DFT results

FeRu₃Si₄ (Im-3m)
functional: DFT (PBEsol)
volume: 11.9 Å³/atom

ordered In₀.₂₅Al₀.₅Ga₀.₂₅P (Pmm2)
functional: hybrid DFT (HSE06)
volume: 21.6 Å³/atom

Ge2TeSe4S2 (C2)
functional: rVV10
volume: 24.6 Å³/atom

HgAsP (R3m)
functional: r2SCAN-L
volume: 26.5 Å³/atom

TaHfWMo (P4mm)
functional: PET-OMat-S (machine-learned potential)
volume: 17.7 Å³/atom

MgLaPtGe₂ (I-4m2)
functional: hybrid DFT (HSE06)
volume: 19.9 Å³/atom

Nb2Co (I4/mcm), -1.5% biaxial strain in the (110) plane
functional: hybrid DFT (HSE06)
volume: 15.0 Å³/atom

ZnCd₂ (Fm-3m)
functional: mBEEF
volume: 22.0 Å³/atom

Zr₄In (I4/m)
functional: hybrid DFT (HSE06)
volume: 22.8 Å³/atom

ScGa₂ (P6/mmm)
functional: DFT (r2SCAN)
volume: 17.6 Å³/atom
measured: ScGa2 (Imma): volume = 18.06 Å³/atom (diffraction)

Cu (Fm-3m)
functional: SCAN
volume: 11.4 Å³/atom
measured: volume = 11.50 Å³/atom (diffraction)

FeGa (Cmcm)
functional: hybrid DFT (HSE06)
remark: not the ground state
volume: 14.2 Å³/atom
measured: FeGa (R-3m): volume = 13.33 Å³/atom (diffraction)